## Y5NiS4 (space group I4/m)
DFT (r2SCAN) results
compression modulus: 86 GPa

## Y5NiSe4 (space group I4/m)
PBEsol+DMFT results
largest long-lived d-shell local moment in the paramagnetic state: 0.033 μB
instantaneous d-shell moment (maximum over sites): 1.026 μB
ratio of the quasiparticle effective mass to the band mass: 1.020

## γ-TiCu (space group P4/nmm), +0.75% shear, axes [110] and [001]
DFT (r2SCAN) results
density of states N(E) averaged over approximately EF ± 0.2 eV: 0.582 states/eV per atom
mean Fermi speed: 3.871 10⁵ m/s
energy difference ΔE with respect to the unstrained lattice: 0.209 meV atom⁻¹
shear stress: 0.650 GPa

## Fe2MnPt (space group Fm-3m)
DFT (r2SCAN) results
V/N: 13.4 Å³/atom

## RbScGaF7 (space group Amm2), +2.4% uniaxial deformation along [001]
MACE-MPA-0 (machine-learned potential) results
energy difference ΔE with respect to the unstrained lattice: 1.861 meV atom⁻¹
axial stress under uniaxial loading (tensile positive): 1.697 GPa

## Ga3Al2N3P2 (space group Cm)
PET-OMat-S (machine-learned potential) results
V/N: 14.5 Å³/atom

## YCr4C4 (space group I4/m)
DFT-PBEsol results
formation energy from the elements: -0.27 eV atom⁻¹

## Sn3Ge7 (space group I-4m2)
DFT (r2SCAN) results
density of states N(E) averaged over approximately EF ± 0.2 eV: 0.064 states/eV per atom

## CoLa2MnO6 (space group R-3)
DFT (r2SCAN) results
formation energy from the elements: -2.81 eV atom⁻¹

## CuIn3Bi3 (space group Fmm2)
DFT (r2SCAN) results
V/N: 26.4 Å³/atom

## Ba5Mg (space group C2/m)
hybrid DFT (HSE06) results
formation energy from the elements: 0.01 eV atom⁻¹

## FeCoZn (space group P3m1)
DFT (r2SCAN) results
magnetization M: 1.34 μ_B/atom

## AuCu2GaTe4 (space group Amm2)
r2SCAN+SOC results
remark: doubtful: it includes the strain energy of another functional's geometry
energy difference ΔE with respect to the I-42m ordered configuration: -7.035 meV atom⁻¹

## MgCrSi4O10 (space group P4/ncc)
vdW-DF-cx results
calculated bandgap: 2.03 eV

## Ta2NbSiC4 (space group P3m1)
DFT (LDA) results
density of states N(E) averaged over approximately EF ± 0.2 eV: 0.379 states/eV per atom

## KFeTa2O6 (space group Fm-3m)
DFT-PBEsol results
remark: not the ground state
formation energy from the elements: -2.18 eV atom⁻¹

## MnRuSe2 (space group P-4m2)
DFT (LDA) results
density of states N(E) averaged over approximately EF ± 0.2 eV: 0.627 states/eV per atom
mean Fermi speed: 2.686 10⁵ m/s
DOS spin polarization near EF: -40.01 %
highest spin moment of any atom: 1.997 μB
magnetocrystalline anisotropy energy E_MCA (positive favors an easy axis): 0.018 meV atom⁻¹
magnetocrystalline anisotropy energy density (positive for an easy axis): 0.149 MJ/m³

## Pb5TeSe4 (space group C2/m), at p = 3 GPa
DFT (r2SCAN) results
a: 14.38 Å
length of lattice vector b: 4.342 Å
length of lattice vector c: 10.63 Å
crystallographic density Dx: 8.505 g/cm^3
avg. NN distance rNN: 3.037 Å
average Pb-site bond length (6 nearest neighbors): 3.070 Å

## In2Si2O7 (space group P21/m)
DFT (r2SCAN) results
V/N: 11.8 Å³/atom
lab value: In2Si2O7 (C2/m): volume 11.89 Å³/atom (300 K, diffraction)

## GaSeCl (space group Pmmn)
r2SCAN+D3(BJ) results
formation energy from the elements: -0.84 eV atom⁻¹

## CrTa4ZrB6 (space group P2/m)
hybrid DFT (HSE06) results
calculated bandgap: 0.00 eV

## La2CuN3 (space group Immm), biaxially strained by +2.4% in the (100) plane
MACE-MPA-0 (machine-learned potential) results
energy difference ΔE with respect to the unstrained lattice: 14.64 meV atom⁻¹
mean in-plane normal stress in the tension-positive convention: 6.273 GPa

## gamma-TiAl (space group P4/mmm)
DFT-PBEsol results
formation energy from the elements: -0.41 eV atom⁻¹
lab value: formation enthalpy -72.7 kJ/mol

## W5Co (space group Cmmm), [100] axis strained by -2.25%, remaining dimensions unchanged
hybrid DFT (HSE06) results
magnetization M: 0.42 μ_B/atom

## MnFe3PtNi (space group Pmm2)
DFT (r2SCAN) results
remark: doubtful
V/N: 12.9 Å³/atom

## W2MoS5Te (space group P3m1)
DFT (LDA) results
CBM effective mass: 0.41 m₀

## PbSi5 (space group Fmm2), [100] axis strained by -3%, remaining dimensions unchanged
AM05 results
density of states N(E) averaged over approximately EF ± 0.4 eV: 0.152 states/eV per atom

## Ca2RuCu3O6 (space group C2/m)
PBEsol+DMFT results
largest long-lived d-shell local moment in the paramagnetic state: 2.503 μB
instantaneous d-shell moment (maximum over sites): 2.784 μB

## MgHg5Se6 (space group R32)
DFT-PBEsol results
formation energy from the elements: -0.30 eV atom⁻¹

## CoNi2Al3 (space group P-3m1)
PBEsol+DMFT results
calculated bandgap: 0.00 eV

## Li6WO6 (space group R-3), on the lattice of Li6UO6
DFT (r2SCAN) results
static εr: 11.7

## Na2ZnBr4 (space group Cmmm)
DFT-PBEsol results
remark: without LO-TO splitting
highest Γ-point phonon frequency: 215 cm-1